Simulation summary

HSE06@PBE run on tetragonal ordered Na0.5Li0.5BO2 [I-4] finished: calculated band gap = 8.54 eV
r2SCAN meta-GGA run on tetragonal ordered Hf0.25Zr0.5Ti0.25O2 [I-42m], uniaxial strain ∥ [100]: +3%, transverse dimensions constant finished: energy relative to the unstrained cell = 11.86 meV/atom, uniaxial stress, positive in tension = 11.68 GPa
DFT (PBEsol) run on tetragonal Sr2RuTaO6 [P4/mmm], +0.75% uniaxial strain parallel to [110] finished: net magnetic moment = 0.10 μB per atom
DFT (PBEsol) run on Sc4HfZrO10 [Amm2], -1.5% biaxial strain in the (001) plane finished: calculated smallest direct gap = 4.582 eV
DFT-LDA run on Sn2OF2 [C2/m] finished: volume = 17.2 Å³ per atom [observed: volume 18.87 Å³/atom (diffraction)]
DFT (PBEsol) run on monoclinic ordered In0.375Al0.625 [P2/m] finished: calculated band gap = 0.00 eV
DFT (PBEsol) run on tetragonal GaSb (gallium(III) antimonide) [P4/mmm] finished: lowest optical phonon at the zone centre (negative if imaginary) = 29.82 cm⁻¹
DFT (PBEsol) run on orthorhombic TiVO4 [Cmmm] finished: density of states within about 0.2 eV of the Fermi level = 0.483 states/eV per atom, spin polarisation near the Fermi level = 98.91 %, largest spin moment on one atom = 0.759 μB